Compound & Space group & Case & Functional & Remark & Result & experimental value \\
\hline
RbInBiH & P3m1 & on the lattice of RbGaBiH & HSE06 & - & computed E$_g$ 0.87 eV & - \\
C$_{16}$H$_{22}$O$_8$ & P-1, #2 & under 3 GPa pressure & HSE06+D3(BJ) & - & computed direct band gap 3.804 eV; m$_h$* (harmonic average over directions) 2.305 m_0 & - \\
GdHgGa & P6$_3$/mmc, #194 & uniaxial ε_[1-100] = +2%, ε$_⊥$ = 0 & PBEsol & - & mean distance to the closest neighbouring atom 2.857 Å; smallest first-neighbour distance of gallium 2.680 Å; longest Ga bond length in the first coordination shell 2.709 Å & - \\
SbPTe$_3$ & C2/m, #12 & - & MS0 & doubtful: it includes the strain energy of another functional's geometry & enthalpy of formation 0.09 eV/atom & - \\
C46H54Si2 & P-1 & - & PET-MAD-S 1.6+D3(BJ) (machine-learned potential) & - & volume per atom 9.3 Å^3/atom & volume 9.48 Å³/atom (123 K, diffraction) \\
Mn$_2$CoSi$_3$ & Cmmm, #65 & - & r²SCAN & - & average DOS within approximately ±0.4 eV of the Fermi level 0.361 states/eV per atom; max. atomic spin moment m$_s$ 2.208 μB & - \\
bcc indium & - & - & PBEsol & - & average DOS within approximately ±0.2 eV of the Fermi level 0.448 states/eV per atom; average Fermi velocity 15.27 10⁵ m/s; elastic constant C$_{11}$ 43.15 GPa; elastic constant C$_{12}$ 44.97 GPa; elastic constant C$_{44}$ 11.60 GPa & - \\
SnWS2Se2 & C2/m & - & r2SCAN+rVV10 & - & volume per atom 23.1 Å^3/atom & - \\
PbCdSeTe & P3m1, #156 & - & HSE06@PBE & - & computed E$_g$ 1.17 eV & - \\
C$_8$H$_7$SbTe$_2$ & P2$_1$, #4 & (001) biaxial strain, ε = -1% & HSE06+D3(BJ) & - & computed E$_g$ 1.03 eV & - \\
AsCl5 & P21/c & on the lattice of SbCl5 & r2SCAN+D3(BJ) & - & mean distance to the closest neighbouring atom 2.183 Å; mean distance between the arsenic site and the 6 closest atoms 2.389 Å & - \\
Zr4N4BrClI2 & Ama2 & - & rev-vdW-DF2 & - & energy relative to the Fmm2 ordering -1.727 meV/atom & - \\
cyclododecasulfur (sulphur) & - & (001) biaxial strain, ε = +3% & evGW0@r2SCAN & - & computed E$_g$ 4.02 eV & unstrained S (Fddd): band gap 2.6 eV (300 K) \\
strontium aluminum niobate & P4/mmm, #123 & P4/mmm atomic arrangement with 33% mixed pairs & HSE06 & - & energy relative to the Fm-3m ordering 55.98 meV/atom & - \\
γ-titanium aluminide & P4/mmm, #123 & shear strain of +3% between the [110] and [001] directions & r²SCAN & - & mean distance to the closest neighbouring atom 2.800 Å; smallest first-neighbour distance of titanium 2.800 Å; longest Ti bond length in the first coordination shell 2.885 Å & - \\
Na$_2$BaSrB$_2$O$_6$ & Cm, #8 & (100) biaxial strain, ε = -1% & HSE06+BSE & - & E$_B$ of the lowest-lying direct exciton 0.783 eV; BSE refractive index at 589 nm 1.811 & - \\